DFT results

Formula; Symmetry; Theory; Compression modulus [GPa]; experiment
FeVP; F-43m, No. 216; PET-OMat-S (machine-learned potential); 205; -
ZnSn2CuO4; P4mm; SevenNet-l3i5 (machine-learned potential); 77; -
delta′-NbN; P63/mmc; DFT (PBE); 306; NbN (hexagonal epsilon, P63/mmc): bulk modulus = 373 GPa (ceramic, 300 K, ultrasonic measurements)
W; Im-3m; GFN1-xTB (tight binding); 286; bulk modulus = 311 GPa (bcc)